{"compound": "Sc3BiSeS5", "space_group": "P21/m", "method": "DFT (LDA)", "remark": "doubtful: it includes the strain energy of another functional's geometry", "formation energy [eV/atom]": -1.70}
{"compound": "Tl2HCl", "space_group": "P4/mmm", "method": "rVV10", "K0 [GPa]": 24}
{"compound": "InVHf2", "space_group": "P4/mmm, tetragonal", "method": "RPA@r²SCAN", "formation energy [eV/atom]": -0.09}
{"compound": "Pb4Mg3S7", "space_group": "R-3m, rhombohedral", "system": "+1.5% shear strain between [1-100] and [0001]", "method": "DFT-HSE06", "theoretical minimum vertical band gap [eV]": 1.358, "E(ε) − E(0) [meV atom⁻¹]": 0.745, "shearing stress [GPa]": 0.697}
{"compound": "ZrGd3O", "space_group": "P-4m2, tetragonal", "method": "DFT-PBEsol", "K0 [GPa]": 79}
{"compound": "AgCu2La8", "space_group": "C2/m, monoclinic", "system": "-2.4% biaxial strain in the (010) plane", "method": "DFT-HSE06", "theoretical energy gap [eV]": 0.00}
{"compound": "SnAu5", "space_group": "R32, rhombohedral", "method": "SCAN", "theoretical energy gap [eV]": 0.00, "experiment": "band gap = 0 eV (a metal, no gap)"}
{"compound": "PbCdNa2O4", "space_group": "P2/m, monoclinic", "method": "BEEF-vdW", "remark": "doubtful", "hole eff. mass (directional harmonic avg.) [m_e]": 1.995}
{"compound": "NbCr2Te6", "space_group": "P-31m, trigonal", "method": "DFT-PBEsol", "remark": "not the ground state", "volume per atom [Å3/atom]": 25.0}
{"compound": "SbAlI6", "space_group": "C2/m, monoclinic", "method": "vdW-DF-C09", "volume per atom [Å3/atom]": 40.2, "experiment": "volume = 43.04 Å³/atom (diffraction)"}
{"compound": "Sc2N", "space_group": "P63mc, hexagonal", "method": "OFR2", "average DOS within approximately ±0.2 eV of the Fermi level [states/eV per atom]": 0.733}
{"compound": "La2Sb2Te3", "space_group": "R-3m, rhombohedral", "method": "mBEEF", "remark": "doubtful: it includes the strain energy of another functional's geometry", "formation energy [eV/atom]": -0.28}
{"compound": "AgPt2", "space_group": "I4/mmm, tetragonal", "method": "PET-OMat-S (machine-learned potential)", "formation energy [eV/atom]": 0.02}
{"compound": "AgCuInGaSe4", "space_group": "I-4", "system": "+3% biaxial strain in the (100) plane", "method": "DFT-PBEsol", "volume per atom [Å3/atom]": 24.7}
{"compound": "Nb3TiC2Sn2", "space_group": "P3m1, trigonal", "method": "PET-OMAD-S (machine-learned potential)", "K0 [GPa]": 149}
{"compound": "CS2", "space_group": "P42/mnm, tetragonal", "system": "at 4 GPa", "method": "HSE06+D3", "volume per atom [Å3/atom]": 20.9}
{"compound": "Ti2MgO4", "space_group": "Cmcm, orthorhombic", "system": "+3% biaxial strain in the (001) plane", "method": "GFN1-xTB (tight binding)", "volume per atom [Å3/atom]": 9.2}
{"compound": "Ti3TaP4", "space_group": "C2, monoclinic", "system": "at 12 GPa", "method": "BEEF-vdW", "theoretical energy gap [eV]": 0.00}
{"compound": "Zn5Mg", "space_group": "P-62m, hexagonal", "system": "on the lattice of AuZn5", "method": "DFT-PBEsol", "average DOS within approximately ±0.2 eV of the Fermi level [states/eV per atom]": 0.245}
{"compound": "NiCdO2", "space_group": "Pmmm, orthorhombic", "method": "DFT-HSE06", "mass per unit volume [g/cc]": 7.471, "mean NN distance [Å]": 2.243, "unit cell dimension a [Å]": 3.172, "b [Å]": 3.173, "unit cell dimension c [Å]": 4.485, "avg. NN distance at the Cd site (6 neighbors) [Å]": 2.243}
{"compound": "AlNi4Sc2Si3", "space_group": "P-4m2, tetragonal", "system": "+1.12% shear strain between [110] and [001]", "method": "DFT-PBEsol", "average DOS within approximately ±0.2 eV of the Fermi level [states/eV per atom]": 0.576, "E(ε) − E(0) [meV atom⁻¹]": 0.369, "shearing stress [GPa]": 0.755}
{"compound": "Fe2P2O7", "space_group": "P21/c, monoclinic", "method": "DFT-HSE06", "maximum local spin moment [μB]": 3.406}
{"compound": "ilmenite CdSnO3", "space_group": "R-3", "system": "+1.2% uniaxial strain along [1-100]", "method": "DFT-HSE06", "remark": "doubtful", "hole eff. mass (directional harmonic avg.) [m_e]": 2.825}
{"compound": "delafossite PdRhO2", "system": "-1.6% uniaxial strain along [0001]", "method": "PBEsol+DMFT", "largest persistent d-electron local moment in the paramagnet [μB]": 0.085, "highest instantaneous on-site magnetic moment of the d electrons [μB]": 1.036, "effective mass enhancement": 1.267}